First-principles data

Q: What does DFT-r2SCAN give for Pb6Se5Te [#12]?
A: The formation energy is -0.64 eV per atom.

Task: estimate the DFT-r2SCAN result for Y2Sc4AsS5 [#1].
Answer: formation energy -2.10 eV per atom

Task: estimate the rev-vdW-DF2 result for MgYCu2 [#225] (remark: doubtful: it includes the strain energy of another functional's geometry).
Answer: formation energy -0.23 eV per atom

Task: estimate the AM05 result for Mn2AlSi [#139] (remark: doubtful: it includes the strain energy of another functional's geometry).
Answer: formation energy -0.30 eV per atom

Task: estimate the DFT-r2SCAN result for Hf4Zn2In5 [P2/m].
Answer: formation energy -0.26 eV per atom

Task: estimate the DFT-PBEsol result for HfZr5P2As2 [Cm].
Answer: formation energy -1.01 eV per atom

Task: estimate the SevenNet-l3i5 (machine-learned potential) result for D024 TiPd3.
Answer: formation energy -0.66 eV per atom
In the lab, it shows a formation enthalpy of -260 kJ/mol, or -0.674 eV per atom.

Q: What does DFT-PBEsol give for Mg2Si [#189]?
A: The formation energy is -0.12 eV per atom.
In the lab, Mg2Si (Fm-3m) shows a formation enthalpy of -67 kJ/mol, or -0.23 eV/atom.

Task: estimate the DFT-HSE06 result for Ga5Al2N7 [#44].
Answer: formation energy -0.81 eV per atom

Q: What does DFT-r2SCAN give for Co2AgAl3 [#123] (remark: doubtful: it includes the strain energy of another functional's geometry)?
A: The formation energy is -0.38 eV per atom.

Q: What does DFT-r2SCAN give for CoPdNi3 [#160]?
A: The formation energy is 0.07 eV per atom.

Task: estimate the DFT-PBEsol result for rock-salt ZrN.
Answer: formation energy -1.97 eV per atom
In experiments on ZrN (Fm-3m), the formation enthalpy is -365.3 kJ/mol, or -1.893 eV/atom (298 K, NIST-JANAF thermochemical tables).

Q: What does DFT-PBEsol give for Ba4As2Se [Fd-3m]?
A: The formation energy is -1.27 eV per atom.

Task: estimate the DFT-HSE06 result for Y3Ir2In4 [P-6].
Answer: formation energy -0.79 eV per atom

Q: What does PET-OMat-S+D3(BJ) (machine-learned potential) give for Hf3S5Te [P31m]?
A: The formation energy is -1.55 eV per atom.

Task: estimate the DFT (LDA) result for Ni5Cu7 [P3m1] (remark: doubtful: it includes the strain energy of another functional's geometry).
Answer: formation energy 0.02 eV per atom

Q: What does DFT-r2SCAN give for ScIn3GaN5 [R3m]?
A: The formation energy is -0.50 eV per atom.

Q: What does r²SCAN-L give for La4YGa5 [P4/mmm] (remark: doubtful: it includes the strain energy of another functional's geometry)?
A: The formation energy is -0.61 eV per atom.

Task: estimate the vdW-DF-C09 result for VSe [Pnma] (remark: doubtful: it includes the strain energy of another functional's geometry).
Answer: formation energy -0.62 eV per atom

Q: What does MACE-MPA-0 (machine-learned potential) give for CsKNa2TeSe [#6]?
A: The formation energy is -1.06 eV per atom.

Q: What does PET-OMat-S (machine-learned potential) give for Nb2MoGe2 [#127]?
A: The formation energy is -0.28 eV per atom.

Task: estimate the MACE-MPA-0 (machine-learned potential) result for MnCo2Sn [#123].
Answer: formation energy -0.04 eV per atom
As measured, MnCo2Sn (Fm-3m) has a formation enthalpy of -62.41 kJ/mol (powder, 298 K, high-temperature direct synthesis calorimetry).

Q: What does SG4 give for Pd8AuIn2 [#12] (remark: doubtful: it includes the strain energy of another functional's geometry)?
A: The formation energy is -0.32 eV per atom.

Task: estimate the DFT-HSE06 result for Hf2Pt2GaBi [#122].
Answer: formation energy -1.01 eV per atom

Q: What does DFT (LDA) give for ordered Ta0.375Nb0.625N [#187] (remark: doubtful: it includes the strain energy of another functional's geometry)?
A: The formation energy is -1.74 eV per atom.

Task: estimate the DFT-r2SCAN result for Ba2Mg2Au2SiGe3 [#5].
Answer: formation energy -0.57 eV per atom

Task: estimate the DFT-r2SCAN result for Ag5Zn2Ga4 [#12].
Answer: formation energy 0.03 eV per atom

Task: estimate the DFT-HSE06 result for CoRh3Te4Br4 [#160] (remark: doubtful: it includes the strain energy of another functional's geometry).
Answer: formation energy -0.62 eV per atom

Q: What does PET-MAD-S 1.6 (machine-learned potential) give for Be2SnSiSb3As [P1]?
A: The formation energy is -0.04 eV per atom.

Q: What does rVV10 give for a two-dimensional crystal of In3Ga3S2Te4 [#8] (1 ML)?
A: The formation energy is -0.29 eV per atom.

Q: What does BEEF-vdW give for Fe2Ni7 [P-31m] (remark: doubtful: it includes the strain energy of another functional's geometry)?
A: The formation energy is -0.02 eV per atom.

Q: What does PET-OMat-S (machine-learned potential) give for Ta4Co7RuAl4 [#215]?
A: The formation energy is -0.49 eV per atom.